crystal  system  method  shear modulus (VRH average) [GPa]  isotropic Young's modulus in the Voigt–Reuss–Hill (VRH) scheme [GPa]  elastic stiffness coefficient c11 [GPa]  elastic stiffness coefficient c12 [GPa]  elastic stiffness coefficient c44 [GPa]  Poisson's ratio (Hill)  observed
rock salt GaAs  with the lattice vectors of AlAs  MACE-MPA-0 (machine-learned potential)  38.69  102.4  192.6  48.50  24.83  0.323  unstrained GaAs (F-43m): shear modulus 48.7 GPa, Young's modulus 116 GPa, Poisson's ratio 0.244 (isotropic average of measured elastic constants)